Calculated properties

cubic CaC₆ (No. 221) was studied in r2SCAN, where its formation energy equals 1.99 eV/atom.
Within PBEsol, trigonal TaSiC₂ (No. 156) is found to have a formation energy of 0.01 eV/atom.
Within WC, cubic SnPb₃Te₄ (No. 221) is found to have a formation energy of -0.37 eV/atom.
hexagonal MgSc₃B₈ (No. 191) was studied in PET-OMAD-S (machine-learned potential), where its formation energy equals -0.70 eV/atom.
Within PBE, orthorhombic Mg₄H₃F₅ (No. 44) is found to have a formation energy of -2.25 eV/atom.
Within r2SCAN, trigonal VMoCSi (No. 156) is found to have a formation energy of -0.19 eV/atom.
Within TPSS, RePt (Pmma) (remark: doubtful: it includes the strain energy of another functional's geometry) is found to have a formation energy of -0.05 eV/atom.
Within r2SCAN, hexagonal BP (boron phosphide) (No. 187) is found to have a formation energy of 0.99 eV/atom. In experiments on BP (phase not stated), the formation enthalpy is -27.6 kcal/mol (298 K, crystalline, fluorine bomb calorimetry).
trigonal ordered Cd₀.₅Zn₀.₅S (No. 156) was studied in WC, where its formation energy equals -0.70 eV/atom.
trigonal HfTa₂C₃ (No. 164) was studied in PBE (remark: doubtful: it includes the strain energy of another functional's geometry), where its formation energy equals -0.79 eV/atom.
Within PBEsol, trigonal AuPd₂In (No. 156) is found to have a formation energy of -0.06 eV/atom.
trigonal ZrNbSi (No. 156) was studied in MACE-MPA-0 (machine-learned potential), where its formation energy equals -0.15 eV/atom.
Within PBEsol, rhombohedral Mg₂TiSiO₆ (No. 146) is found to have a formation energy of -2.95 eV/atom.
tetragonal ordered Ta₀.₅Nb₀.₅P (No. 123) was studied in r2SCAN, where its formation energy equals -0.59 eV/atom.
tetragonal TlYSe₂ (No. 140) was studied in PET-OMAD-S (machine-learned potential), where its formation energy equals -1.15 eV/atom.
Within r2SCAN, cubic ordered Nb₀.₅Ta₀.₅ (No. 221) is found to have a formation energy of 0.01 eV/atom.
Within PBEsol, MoGeC2 (R3m) is found to have a formation energy of 0.60 eV/atom.
Within PBEsol, hexagonal WAl₅ (No. 182) is found to have a formation energy of -0.16 eV/atom.
trigonal Pd₂Cd₃ (No. 164) was studied in PBEsol, where its formation energy equals -0.27 eV/atom.
A15 trivanadium silicide (No. 223) was studied in LDA (remark: doubtful: it includes the strain energy of another functional's geometry), where its formation energy equals -0.52 eV/atom. In the lab, it shows a formation enthalpy of -186 kJ/mol.
Within PBEsol, rhombohedral Cu₂ScGaO₄ (No. 166) (2/2 superlattice) is found to have a formation energy of -1.88 eV/atom.
D022 niobium trialuminide was studied in PBEsol, where its formation energy equals -0.43 eV/atom.
Within PBEsol, monoclinic Ba₂AlGaSi₂H₂ (No. 8) is found to have a formation energy of -0.49 eV/atom.
trigonal WMoCSi (No. 156) was studied in r2SCAN, where its formation energy equals -0.04 eV/atom.
Within PET-OMAD-S (machine-learned potential), cubic VW₃ (No. 225) is found to have a formation energy of -0.07 eV/atom.
PtCu3 (Pm-3m) was studied in PET-OMAD-S (machine-learned potential), where its formation energy equals -0.13 eV/atom. As measured, PtCu3 (Pm-3m) has a formation enthalpy of -43.19 kJ/mol, or -0.1119 eV/atom (powder, direct synthesis calorimetry).
Within optB88-vdW, trigonal AgCuGa (No. 156) is found to have a formation energy of 0.05 eV/atom.
Within PET-OMat-S (machine-learned potential), hexagonal ordered Hg₀.₅Zn₀.₅S (No. 186) is found to have a formation energy of -0.44 eV/atom.
WSiC2 (P-4m2) was studied in revPBE (remark: doubtful: it includes the strain energy of another functional's geometry), where its formation energy equals 0.44 eV/atom.
tetragonal ordered Hf₀.₂₅Ti₀.₇₅C (No. 123) was studied in PBE (remark: doubtful: it includes the strain energy of another functional's geometry), where its formation energy equals -0.90 eV/atom.
cubic MoRu₂Al (No. 225) was studied in LDA, where its formation energy equals -0.29 eV/atom.
tetragonal SnHgS₂ (No. 115) was studied in PBEsol, where its formation energy equals -0.12 eV/atom.